Calculated properties

CsTmZnTe3 (Cmcm) | rVV10 (remark: 4f levels left out) | computed smallest direct gap 1.25 eV
PrAs (Fm-3m) | vdW-DF-cx | unit cell dimension a 6.017 Å [experimental value: a = 6.01 Å (NaCl type, 298 K)]
zinc-blende magnesium sulphide, structure from r2SCAN relaxation | QSGW | computed bandgap 6.26 eV
chalcopyrite cadmium tin arsenide | r2SCANh | K0 57 GPa
chalcopyrite CuGaS2 (I-42d) | PBE0 (remark: of the electrons alone, at long wavelengths) | index of refraction (n) 2.50 | birefringence Δn 0.00229 [experimental value: refractive index 2.67 (chalcopyrite), size of the birefringence 0.0057 (ne < no)]
CsCl-type cesium auride (Pm-3m) | HSE06+D3 | volume 36.2 Å3/atom [experimental value: volume 38.60 Å³/atom (293 K, diffraction)]
alpha-SnO (P4/nmm) | GGA-PBEsol | volume 17.2 Å3/atom [experimental value: volume 18.13 Å³/atom (296 K, diffraction)]
CsLu7Se11 (Cmce) | BLYP | enthalpy of formation -1.86 eV/atom
SbO2 (antimony(III,V) oxide) (Pna2_1) | DFT-LDA | volume 12.6 Å3/atom [experimental value: volume 12.90 Å³/atom (diffraction)]
A15 Mo3Al (Pm-3n) | GGA-PBEsol | unit cell dimension a 4.922 Å [experimental value: a = 4.95 Å (A15)]
LaPO4 (P21/c) | rVV10 | C33 185 GPa | C44 45.8 GPa | C66 44.3 GPa
tetragonal triuranium silicide | BLYP | volume 20.9 Å3/atom [experimental value: volume 19.77 Å³/atom (diffraction)]
NaBrO3 (sodium bromate) (P2_13) | r2SCAN0 | enthalpy of formation -0.54 eV/atom [experimental value: formation enthalpy -334.1 kJ/mol (298.15 K, National Bureau of Standards evaluation of thermochemical measurements)]
rock-salt hafnium mononitride | GGA-PBEsol | volume 11.4 Å3/atom [experimental value: volume 11.53 Å³/atom (diffraction)]
MnIrSn (F-43m) | GGA-PBEsol | enthalpy of formation -0.01 eV/atom
monoclinic tungsten dioxide | r2SCAN+rVV10 | magnetization M 0.00 μ_B/atom
γ-Ni31Si12 | r2SCAN+rVV10 | enthalpy of formation -0.48 eV/atom [experimental value: formation enthalpy -1850 kJ/mol]
Ru2VGe (Fm-3m) | r2SCAN+D3 | computed bandgap 0.00 eV
ScSI (Pmmn) | GGA-PBEsol | enthalpy of formation -1.67 eV/atom
K2Zn(CN)4 (Fd-3m) | B3LYP | isotropic shear modulus 5.11 GPa | Young's modulus of a randomly oriented polycrystal 13.9 GPa | isotropic Poisson's ratio 0.360 | C11 25.1 GPa | C12 12.3 GPa | C13 12.3 GPa
NaMnF3 (sodium manganese trifluoride) (Pnma) | r2SCAN+D4 | volume 12.5 Å3/atom [experimental value: volume 12.76 Å³/atom (diffraction)]
ZrSe3 (zirconium triselenide) (P2_1/m) | r²SCAN | volume 25.0 Å3/atom [experimental value: volume 23.74 Å³/atom (diffraction)]
Ag8SiS6 (Pna2_1) | r²SCAN (remark: it relaxed far from the starting structure) | unit cell dimension a 15.077 Å | lattice constant b 7.451 Å | unit cell dimension c 10.579 Å [experimental value: a = 15.058, b = 7.436, c = 10.541 Å (298 K, powder XRD, on the paper's own axes)]
hexagonal Mn5Si3 (P6_3/mcm) | revPBE | volume 12.6 Å3/atom [experimental value: volume 12.38 Å³/atom (diffraction)]